{"compound": "rhombohedral NaInSe2", "space_group": "R-3m, rhombohedral", "system": "structure from r2SCAN relaxation", "method": "an optimally tuned hybrid with spin-orbit coupling", "calculated minimum direct band gap [eV]": 2.31}
{"compound": "SrSeO4", "space_group": "P21/c", "system": "on the r2SCAN structure", "method": "LC-ωPBE", "calculated E_gap [eV]": 11.69}
{"compound": "fct iron platinum", "method": "rev-vdW-DF2", "ΔEf [eV per atom]": -0.21, "lab value": "formation enthalpy = -45.9 kJ/mol, or -0.238 eV per atom (give or take 0.02)"}
{"compound": "orthorhombic LuCoC2", "space_group": "Amm2, orthorhombic", "method": "PBE", "V/N [Å³ per atom]": 11.5}